First-principles data

Formula; Space group; System; Method; Remark; Result; expt.
Sn₃N₄; I4̄3d; pressure: 20 GPa; PET-OMAD-S (machine-learned potential); -; volume per atom 11 Å3/atom; -
rocksalt CuI; -; -; GFN1-xTB (tight binding); -; volume per atom 24 Å3/atom; CuI (F-43m): volume 29.08 Å³/atom (diffraction)
ThTe3; -; sheet; HSE06; -; computed direct band gap 1.615 eV; -
FeRu; P4/nmm; biaxially strained by +3% in the (001) plane, cell otherwise fixed; PBEsol; doubtful; strain energy 34.46 meV per atom; -
TaReS2Se2; P-6m2; -; PET-OMat-S (machine-learned potential); doubtful: it includes the strain energy of another functional's geometry; E_form -0.5 eV atom⁻¹; -
ordered AlP₀.₇₅As₀.₂₅; P4̄m2; -; PET-OMat-S+D3(BJ) (machine-learned potential); -; K_0 84 GPa; -
InGaAlSb₃; P3m1; -; PBE; -; minimum optical phonon frequency ω_min at the Γ point (imaginary modes negative) 35.24 cm⁻¹; -
CdZnSe2; P3m1; -; PBE; without LO-TO splitting; highest phonon wavenumber at q = 0 (without LO–TO splitting) 198 cm⁻¹; -
Ba₂SbVO₆; P4/mmm; -; HSE06; -; computed bandgap 0.0 eV; -
VS₂; P3̄m1; lattice parameters set to HfS₂ values; LDA (VWN); -; "density of states at the Fermi energy 0.692 states/eV per atom; mean carrier speed at the Fermi energy 1.319 10⁵ m/s; spin polarization around the Fermi energy 85.35 %; largest atomic spin magnetic moment 1.091 μB"; -
YScTa2O8; P2; +2% uniaxial strain along [010]; PBEsol0; doubtful: it includes the strain energy of another functional's geometry; strain energy 2.374 meV per atom; -
In₆Se₅S; -; two-dimensional (2D) nanosheet, in-plane strain: +2%, biaxial; PBE; doubtful; hole effective mass (harmonic mean over directions) 2.620 m0; -